First-principles data

With GGA-PBEsol, we obtain for epsilon-FeSi [P213] an average volume per atom of 10.7 Å³ per atom. With GGA-PBEsol, we obtain for Ti2MoCN2 [P3m1] an average volume per atom of 9.6 Å³ per atom. Calculations on AlBNAs [R3m] (+1.6% biaxial strain in the (10-10) plane) with GGA-PBEsol (remark: without LO-TO splitting) yield a highest-frequency Γ mode without LO–TO splitting of 826 cm⁻¹. With GGA-PBEsol, we obtain for w-boron nitride a θD from the mean sound velocity of 1906 K. When it is measured, the Debye temperature is 1460 K (w-BN (wurtzite)). With r2SCAN meta-GGA, we obtain for IrAgNiAl3 [P4mm] a density of electronic states g(E) within roughly 0.2 eV on either side of the Fermi level of 0.232 states/eV per atom. Calculations on zinc-blende SiGe (at 2 GPa) with GFN1-xTB (tight binding) (remark: doubtful: the gap is so narrow that the bands may be inverted) yield a harmonic average of the effective mass of holes over crystal directions of 0.216 m_0. With r2SCAN meta-GGA, we obtain for RuNi [R-3m] a lowest Γ-point phonon frequency excluding acoustic modes (imaginary reported as negative) of 139.6 cm⁻¹. With MACE-MPA-0 (machine-learned potential), we obtain for TiMoN [R3m] a lowest Γ-point phonon frequency excluding acoustic modes (imaginary reported as negative) of 129.5 cm⁻¹. Calculations on MgZn3Se4 [I-42m] with PET-MAD-S 1.6 (machine-learned potential) yield an elastic tensor component C44 of 35.96 GPa, a νH of 0.300, a polycrystalline longitudinal sound velocity of 4.421 km/s, a polycrystalline transverse sound velocity of 2.362 km/s and a θD from the mean sound velocity of 273.9 K. With r2SCAN meta-GGA, we obtain for Ca2N (dicalcium nitride) [R-3m] a density of electronic states g(E) within roughly 0.2 eV on either side of the Fermi level of 0.264 states/eV per atom, an avg. Fermi velocity vF of 5.228 10⁵ m/s, an unscreened plasma energy averaged over polarisation directions of 2.823 eV, an unscreened plasma energy in the basal plane of 3.400 eV, a c-axis Drude plasma frequency of 0.886 eV and a mean ρ0 × λ over crystal directions of 32.39 10⁻¹⁶ Ω m². In experiments on Ca2N (R-3m), the plasma energy is 2.78 eV (Drude-Lorentz fit to reflectivity). With r2SCAN+SOC, we obtain for ZrTe (zirconium monotelluride) [P-6m2] (+1.2% uniaxial strain along [0001]) an average volume per atom of 24.3 Å³ per atom. Experimentally, unstrained ZrTe (P-6m2) has a volume of 23.63 Å³/atom (diffraction). Calculations on Pb3GeO8 [Immm] with GGA-PBEsol yield an ω_max(Γ) of the simulation cell of 666.0 cm⁻¹ and a PbO2–GeO2 mixing energy (P42/mnm endmembers as reference) of 59.90 meV per atom.